First-principles data

Crystal & Symmetry & Case & measured & Functional & Remark & Result \\
\hline
HfZr2Ti3N6 & C2/m & -1% biaxial strain in the (001) plane & - & BLYP & - & calculated bandgap 0.00 eV \\
ordered GaAs₀.₅Sb₀.₅ & R3m & under uniaxial strain of +4.5% in the [0001] direction & - & r²SCAN & - & atomic volume 26.6 Å³ per atom \\
ordered PbZr₀.₅Ti₀.₅O₃ & P4/mmm & - & - & MACE-MPA-0+D3(BJ) (machine-learned potential) & - & lowest q = 0 optical phonon frequency ν_opt (minus sign if imaginary) -199.6 cm^-1 \\
GeSb₂S₄ & R3m & under uniaxial strain of +1% in the [0001] direction & - & DFT-LDA & doubtful: the gap is so narrow that the bands may be inverted & direction-averaged hole mass mh (harmonic mean) 0.174 m_0 \\
In₂CH₂ & I4̄m2 & at the lattice parameters of Y₂CH₂ & - & GGA-PBEsol & - & lowest q = 0 optical phonon frequency ν_opt (minus sign if imaginary) -661.0 cm^-1 \\
α-zirconium & - & - & - & GGA-PBEsol & doubtful & average Fermi velocity 2.871 10⁵ m/s \\
ordered InSe₀.₅S₀.₅ & P3̄m1 & - & - & PBE+D3(BJ) & - & lowest q = 0 optical phonon frequency ν_opt (minus sign if imaginary) 20.65 cm^-1 \\
silicon carbide (SiC) & P6₃/mmc & - & - & PBEsol+D3 & doubtful: it includes the strain energy of another functional's geometry & energy per atom referenced to the P3m1 structure 720.4 meV atom⁻¹ \\
SnGe₂N₄ & R3m & - & - & HSE06@PBE & - & calculated minimum vertical band gap 2.156 eV \\
InGaAl2P4 & Cm & -1.5% biaxial strain in the (001) plane & - & GFN1-xTB (tight binding) & - & atomic volume 22.3 Å³ per atom \\
CaMgGe & F4̄3m & biaxial ε∥ = -1%, (111) plane & - & GGA-PBEsol & - & E(ε) − E(0) 1.503 meV atom⁻¹; average of the two in-plane principal stresses (tension taken as positive) -0.894 GPa \\
ordered Ga₀.₈Al₀.₂As₀.₂P₀.₂Sb₀.₆ & Cm & - & - & PET-MAD-S 1.6+D3(BJ) (machine-learned potential) & without LO-TO splitting & highest Γ-point phonon frequency 345 cm^-1 \\
InScAl₄N₆ & P3m1 & - & - & GGA-PBEsol & - & electron effective mass m* 0.37 m_0 \\
HfPtSi & Pnma & biaxial ε∥ = +1.2%, (001) plane & unstrained HfPtSi (Pnma): volume 15.91 Å³/atom (diffraction) & PET-MAD-S 1.6 (machine-learned potential) & - & atomic volume 16.2 Å³ per atom \\
Li8GeO6 & P63cm & +3% uniaxial strain along [1-100] & - & r²SCAN & - & calculated bandgap 4.32 eV \\
hydrogen chloride (HCl) & I4mm & pressurized to 4 GPa & HCl (Cmc21) at ambient pressure: volume 19.77 Å³/atom (diffraction) & PET-MAD-S 1.6+D3(BJ) (machine-learned potential) & - & atomic volume 14.5 Å³ per atom \\
Sr₂MnTeO₆ & I4/m & - & - & GGA-PBEsol & not the ground state; doubtful & largest on-site spin moment 3.892 μB \\
ordered GaP₀.₅Sb₀.₅ & P4̄m2 & - & - & GGA-PBEsol & - & lowest q = 0 optical phonon frequency ν_opt (minus sign if imaginary) 69.80 cm^-1 \\
Sb4NI & P3m1 & - & - & optB88-vdW & - & ΔHf 0.26 eV atom⁻¹ \\
MnNi3 & Pm-3m & - & ordered moment 3.15 μB (for Mn, atomically ordered alloy, approximate value) & optB88-vdW & - & DOS within ~0.2 eV of EF 1.062 states/eV per atom; average Fermi velocity 2.545 10⁵ m/s; DOS spin polarization near EF 7.18 %; largest on-site spin moment 3.212 μB \\
GaAlN2 & P3m1 & -3.6% biaxial strain in the (0001) plane & - & GGA-PBEsol & - & calculated bandgap 2.64 eV \\
BiRuFe2O6 & R3 & - & - & DFT-LDA & doubtful: it includes the strain energy of another functional's geometry & ΔHf -1.29 eV atom⁻¹ \\
InBN₂ & P3m1 & - & - & PET-OMAD-S (machine-learned potential) & - & ΔHf 0.05 eV atom⁻¹ \\
K₄CdP₂ & R3̄m & under uniaxial strain of -1.6% in the [112̄0] direction & - & r²SCAN & doubtful & static k value 7.7 \\